Simulation summary

Crystal	Symmetry	System	Functional	Remark	Result	experimental value
cubic barium zirconate	Pm3̄m, #221	point defect Mg_Ba, 1 in 8	BEEF-vdW	doubtful: it includes the strain energy of another functional's geometry	substitution energy E_sub 2.65 eV	-
Pt₅MnP	P4/mmm, #123	point defect Au_Pt (11-fold site), 1 in 20	PBEsol+DMFT	-	largest persistent d-electron local moment in the paramagnet 4.151 μB; instantaneous d-shell moment (maximum over sites) 4.227 μB	-
(100) SnTe₃ surface	P4/nmm, #129	8.8 Å film	HSE06 hybrid DFT	doubtful: the cells may differ in a second way, such as a distortion that only some of them made, so their differences needn't come from the stated change	vacuum work function 4.58 eV	-
VMoWSe₆	-	atomically thin sheet	HSE06 hybrid DFT	-	ionisation energy 5.77 eV	-
FeCaSrBaO₆	F4̄3m, #216	point defect Va_O⁰, 30-atom cell	r2SCAN meta-GGA	-	average outward movement of the atoms coordinating the defect site 0.121 Å; displacement d_max of the most displaced host atom 0.578 Å	-
Cu₄Ag₅	R3, #146	-	AM05	-	electronic DOS in a window of about ±0.4 eV centered on the Fermi energy 0.289 states/eV per atom	-
Rh5AuIn4	P4/mmm	neutral Rh-on-Au antisite, 40-atom cell, from the pure elements	PET-OMAD-S (machine-learned potential)	-	ΔE_f 0.93 eV	-
Cd4HgSTe4	R3m	(11-20) surface, 4.5 Å film	HSE06 hybrid DFT	-	E_surf 0.15 J m-2	-
Zn₃Cd₃S₄Te₂	Cm, #8	point defect Zn_Cd⁰ (site 3 of 3), 36-atom cell, from the pure elements	DFT (PBEsol)	-	ΔE_f -0.13 eV	-
(010) FeNbGe surface	Pnma, #62	5.7 Å film	HSE12s	doubtful: the cells may be in different spin or electronic states, so their differences needn't come from the stated change	vacuum work function 4.45 eV	-
Sn3Ge2S2Se8	P-3m1	P substituting for S, 1 in 6	r2SCAN+D3(BJ)	doubtful: it includes the strain energy of another functional's geometry	substitution energy E_sub 2.56 eV	-
Ru₆Ta₇B₈	P6/m, #175	-	r2SCAN meta-GGA	-	lattice constant a 9.523 Å; c-axis lattice parameter 3.105 Å	-
IrRuO₄	I4₁md, #109	-	HSE06 hybrid DFT	-	ΔE_f -0.88 eV atom⁻¹	-
Hf₂ScN₃	P3̄m1, #164	-	DFT (PBEsol)	-	electronic DOS in a window of about ±0.2 eV centered on the Fermi energy 0.249 states/eV per atom	-
Li2CoSnS4	Pc	neutral Sn-on-Li antisite (site 1 of 2), 32-atom cell	DFT (PBEsol)	-	total magnetization of the cell 11 μB; maximum spin magnetic moment on a single atom 1.982 μB	-
SnIn₃Cu₈	Cm, #8	point defect Nᵢ⁰, 36-atom cell	PBEsol+D3(BJ)	-	electronic DOS in a window of about ±0.4 eV centered on the Fermi energy 0.264 states/eV per atom	-
lead hafnate	C2/m, #12	-	HSE06 hybrid DFT	-	mean atomic volume 15.3 Å3/atom	PbHfO3 (Pbam): volume 14.12 Å³/atom (diffraction)
GaPd₂La	R3̄m, #166	-	PET-OMat-S (machine-learned potential)	-	ΔE_f -0.84 eV atom⁻¹	-
LaPt4Ni	P6/mmm	-	r2SCAN meta-GGA	-	mean atomic volume 17.7 Å3/atom	-
zinc-blende beryllium sulfide	F4̄3m, #216	point defect Ir_Be, 1 in 27	mBJ	-	total magnetization of the cell 3 μB; maximum spin magnetic moment on a single atom 1.702 μB	-
Zr4MnRh3	P4/mmm	(110) surface, 11.4 Å film	HSE06 hybrid DFT	doubtful	vacuum work function 3.86 eV	-
Cr₂Tl₄F₂I₃Cl₃	C2, #5	-	r2SCAN meta-GGA	-	average electron effective mass 1.69 mₑ	-
WP2	C2/m	neutral W interstitial, 36-atom cell, P-rich	DFT (PBEsol)	-	ΔE_f 5.48 eV	-
AgAu₂Nb	P4/mmm, #123	-	rMS-RPBEl	doubtful: it includes the strain energy of another functional's geometry	ΔE_f -0.16 eV atom⁻¹	-